Compound  Symmetry  Case  Functional  Result  experiment
IrPt3Si2  I-42d  (103) surface plane  DFT-r2SCAN  work function 5.0 eV  -
Y3Sc2Pt3  P63/mcm  H(i)  DFT-r2SCAN  binding energy E_b of one inserted H atom 0.99 eV; effective volume of one added hydrogen atom -2.3 Å3; change in total magnetization of the cell upon insertion of one H atom 0.00 Bohr magnetons  -
orthorhombic Bi2Se3  Pnma  -  r2SCAN+rVV10  bulk modulus K 36 GPa  Bi2Se3 (rhombohedral tetradymite, R-3m): bulk modulus = 53 GPa (300 K, high-pressure powder XRD)
K3Au4Te4  P63/mmc  V(K)^{×}  DFT-r2SCAN  vacancy-induced change in total magnetic moment 0.00 Bohr magnetons  -
HgIn2O4  Fd-3m  -  the study of doping limits (r2SCAN+rVV10, against HSE06's band edges)  E_F − E_V at the p-type doping limit 1.92 eV; depth of the n-type pinning level below the bottom of the conduction band -1.44 eV  -
Hf3In2B4  P-3m1  -  a learned potential, on slabs that it relaxed and DFT didn't  average surface energy of the equilibrium crystal shape from slabs relaxed with a machine-learned potential rather than DFT 1.27 J/m^2; Wulff area fraction of the main facet family from slabs relaxed with a machine-learning potential but not with DFT 61 %; flatness of the Wulff construction from slabs optimized with a machine-learned interatomic potential and not with DFT 3.22; equilibrium crystal shape (ECS) elongation from MLFF-relaxed slabs without DFT relaxation 1; Wulff particle sphericity Ψ (surface slabs relaxed by a machine-learning force field, not DFT) 0.73  -
NaZr2Ta4Bi2  I4/mmm  -  DFT-r2SCAN  volume per atom 22 A^3/atom  -
KPb5ScO12  C2/m  -  r2SCAN+rVV10  shear elastic modulus 29 GPa; elastic modulus (E) 77 GPa  -
chalcopyrite LiGaTe2  I-42d  Zn on Ga's site  the study of a defect (r2SCAN, against HSE06's band edges, with one trapped carrier's self-interaction removed)  formation energy of the defect with the Fermi level at mid-gap, under growth conditions that favour it -0.03 eV  -
Mn5O8  P4332  -  r2SCAN+U  enthalpy of formation -1.9 eV/atom  -
Sc3ZrGaSi2Te  Cmcm  -  r2SCAN+rVV10  bulk modulus K 77 GPa  -
Ca2Sm3Pt3  P63/mcm  (10-11) surface plane  DFT-r2SCAN  surface energy per unit area 0.8 J/m^2  -
InTe3  P4/nmm  (114) surface plane  r2SCAN+rVV10  work function 4.4 eV  -
Ag2Se  P21/c  (11-1) surface plane  DFT-r2SCAN  surface energy per unit area 0.3 J/m^2  -
MnP2O7  P21  -  r2SCAN+U  bulk modulus K 83 GPa  -
Li3Ti3V5Co8Ge8  R3m  -  DFT-r2SCAN  magnetic moment per atom 0.0 μB per atom  -